Calculated properties

rMS-RPBEl gives AuIn (space group Pnma) (+3.6% [100] uniaxial strain) a density of states N(E) averaged over approximately E<sub>F</sub> ± 0.2 eV of 0.310 states/eV per atom.

HLE16 predicts that BaNiCl6 (space group R-3m) (remark: doubtful: the gap is so narrow that the bands may be crossed or inverted) has a calculated VBM–CBM gap of 0.09 eV.

r²SCAN gives Cs2KTiF6 (space group Fm-3m) (-2.25% biaxial strain in the (111) plane) a mean atomic volume of 18.4 A^3/atom. In experiments on unstrained Cs2KTiF6 (Fm-3m), the volume is 18.93 Å³/atom (diffraction).

PET-OMat-S (machine-learned potential) predicts that W<sub>2</sub>MoCo<sub>3</sub> (space group Pmm2) ((010) plane strained biaxially by +1.2%) has a mean atomic volume of 13.3 A^3/atom.

LDA predicts that CrTiNbN<sub>3</sub> (space group P3m1) (remark: doubtful: it includes the strain energy of another functional's geometry) has a ΔH<sub>f</sub> of -1.42 eV atom⁻¹.

LDA gives KIrS<sub>2</sub> (space group R-3m) a ΔH<sub>f</sub> of -0.89 eV atom⁻¹.

MACE-MPA-0 (machine-learned potential) gives CoNiSi<sub>2</sub> (space group P2<sub>1</sub>) a ΔH<sub>f</sub> of -0.54 eV atom⁻¹.

OFR2 gives Zr<sub>6</sub>RuRh (space group I4/mmm) ((001) plane strained biaxially by -3.6%) a density of states N(E) averaged over approximately E<sub>F</sub> ± 0.2 eV of 1.034 states/eV per atom.

HSE12 predicts that CoPtMn<sub>2</sub> (space group I-4m2) (remark: doubtful: the run may have ended in a false, metastable or unconverged electronic or spin state) has a density of states N(E) averaged over approximately E<sub>F</sub> ± 0.2 eV of 0.485 states/eV per atom and a spin polarization around the Fermi energy of -58.85 %.

HSE gives Cs<sub>2</sub>InF<sub>5</sub> (space group P4/mmm) ((001) plane strained biaxially by +1.5%) a calculated smallest direct gap of 7.016 eV.

GGA-PBEsol gives LaAu<sub>2</sub>GeSb (space group P4/nmm) (fixed LaPd<sub>2</sub>GeSb cell) a calculated VBM–CBM gap of 0.00 eV.

LAK predicts that Th<sub>4</sub>N<sub>2</sub>As<sub>2</sub>SO (space group C222) has a conduction-band effective mass of 0.65 m₀.

r²SCAN predicts that LaLuO<sub>3</sub> (space group P3m1) ((11-20) plane strained biaxially by -0.8%) has a unit-cell edge length a of 3.753 Å, a cell length c of 5.901 Å, a density of 8.284 g/cm3, an average nearest-neighbor distance of 2.283 Å, a smallest first-neighbour distance of lutetium of 2.157 Å and a largest Lu–ligand distance in the first coordination shell of 2.208 Å.

r²SCAN predicts that Ta2Nb7 (space group C2/m) (at 8 GPa) (remark: doubtful: the k-mesh, or the interpolation on it, may be too coarse) has a unit-cell edge length a of 13.53 Å, a lattice constant b of 4.603 Å and a cell length c of 5.365 Å.

GW (G0W0@HSE06) gives K<sub>2</sub>HgSe<sub>2</sub> (space group C2/m) a calculated smallest direct gap of 3.816 eV.

TM gives Ca<sub>2</sub>PdAu<sub>3</sub>In<sub>2</sub> (space group P3m1) a density of states N(E) averaged over approximately E<sub>F</sub> ± 0.2 eV of 0.481 states/eV per atom.

r²SCAN predicts that MoP (space group P-6m2) has a density of states N(E) averaged over approximately E<sub>F</sub> ± 0.2 eV of 0.376 states/eV per atom and a mean magnitude of the group velocity on the Fermi surface of 6.352 10⁵ m/s.

rev-vdW-DF2 gives ordered SnTe<sub>0.125</sub>Se<sub>0.875</sub> (space group Cm) a reciprocal of the direction-averaged inverse hole effective mass of 0.347 m₀.

GGA-PBEsol gives Ta2NiMo6 (space group C2/m) a ΔH<sub>f</sub> of 0.04 eV atom⁻¹.

optB88-vdW predicts that C<sub>16</sub>H<sub>16</sub>N<sub>2</sub>S<sub>4</sub> (space group P-1) (at 2 GPa) (remark: doubtful) has a reciprocal of the direction-averaged inverse hole effective mass of 4.314 m₀.

GGA-PBEsol predicts that L12 Ni<sub>3</sub>Sn (space group Pm-3m) has an incompressibility of 189 GPa.

WC gives CaIr<sub>2</sub>In<sub>2</sub> (space group I4/mmm) (+1% [001] uniaxial strain) a density of states N(E) averaged over approximately E<sub>F</sub> ± 0.2 eV of 0.460 states/eV per atom.

GGA-PBEsol gives MgLi<sub>2</sub>SiS<sub>4</sub> (space group P1) a mean atomic volume of 20.6 A^3/atom.

SevenNet-l3i5 (machine-learned potential) predicts that ordered Hf<sub>0.5</sub>Ti<sub>0.5</sub>ZrCoSi<sub>3</sub> (space group Cm) (remark: doubtful: it relaxed to a cell whose proportions differ from the given one's by over 8%) has a ΔH<sub>f</sub> of -0.50 eV atom⁻¹.

GGA-PBEsol gives Fe<sub>5</sub>Co<sub>2</sub>Pd (space group I-4m2) ((001) plane strained biaxially by +1%) a mean atomic volume of 11.8 A^3/atom.

r²SCAN predicts that TiSi<sub>2</sub>O<sub>6</sub> (space group C2) has a mean atomic volume of 14.3 A^3/atom.

EV93 gives AgCdPS<sub>4</sub> (space group I-4) a reciprocal of the direction-averaged inverse hole effective mass of 0.860 m₀.

GGA-PBEsol gives NiAg5In4 (space group C2/m) a density of states N(E) averaged over approximately E<sub>F</sub> ± 0.2 eV of 0.432 states/eV per atom, a G<sub>Hill</sub> of 14.89 GPa, a VRH Young's modulus of 42.15 GPa, a Poisson's ratio (Voigt–Reuss–Hill average) of 0.415, a polycrystalline longitudinal sound velocity of 3.412 km s⁻¹ and a polycrystalline shear wave velocity of 1.301 km s⁻¹.

PBEsol+D3(BJ) predicts that LiCuAlGaSe<sub>4</sub> (space group Ama2) has a calculated VBM–CBM gap of 0.43 eV.

HSE12 gives NiAs-type NbS (space group P6<sub>3</sub>/mmc) (+3% [1-100] uniaxial strain) a calculated VBM–CBM gap of 0.00 eV.

r²SCAN predicts that CuInTe2 (space group Pmn21) (+1.5% biaxial strain in the (001) plane) has a mean atomic volume of 30.8 A^3/atom. Measurements on unstrained CuInTe2 (I-42d) find a volume of 29.33 Å³/atom (diffraction).

HSE gives Ba<sub>4</sub>Ir<sub>2</sub>AuZn (space group P-6m2) (remark: doubtful: it includes the strain energy of another functional's geometry) a ΔH<sub>f</sub> of -0.28 eV atom⁻¹.